DFT results

DFT-PBEsol gives Y2ScInN4 (R3m) (at 8 GPa) a change in volume of -3.968 %.
r2SCAN+rVV10 gives orthorhombic Ba₂BiTaO₆ (No. 38) (keeping the Pb₂BiTaO₆ lattice) a calculated smallest direct gap of 1.337 eV. Experimentally, Ba2BiTaO6 (R-3) has a band gap of 3.2 eV (film, 40 nm, optical absorption).
GW (G0W0 from LDA) predicts that tetragonal ordered In₀.₅Al₀.₅Sb (No. 115) has a calculated band gap of 1.2 eV.
r2SCAN0 gives trigonal TiSi₃C₄ (No. 156) a calculated smallest direct gap of 3.192 eV.
DFT (LDA) predicts that cubic Cs₄SnS₄ (No. 215) has a Poisson's ratio (Hill average) of 0.325, a longitudinal speed of sound in a polycrystal of 3.028 km/s, a transverse speed of sound in a polycrystal of 1.541 km/s and an elastic Debye temperature of 158.3 K.
DFT-r2SCAN predicts that monoclinic In₆Se₇ (No. 11) (uniaxial [010] strain of +0.8%) has an energy relative to the unstrained cell of 0.312 meV/atom and a uniaxial stress, positive in tension of 0.494 GPa.
GFN1-xTB (tight binding) gives hexagonal tungsten disulfide (WS₂) (No. 194) a volume of 17 Å³/atom. When WS2 (P63/mmc) is measured, the volume is 17.68 Å³/atom (diffraction).
r2SCAN+rVV10 predicts that rhombohedral PbSnBr₄ (No. 166) has a volume of 34 Å³/atom.